DFT results

Formula & Symmetry & System & Theory & Volume [Å³/atom] & experiment \\
\hline
WMnFeAl & F-43m & -1% (001) biaxial strain & SevenNet-0 (machine-learned potential) & 13 & - \\
Ba2CaMoO6 & C2/m & - & PBEsol & 14 & Ba2CaMoO6 (Fm-3m): volume = 14.71 Å³/atom (diffraction) \\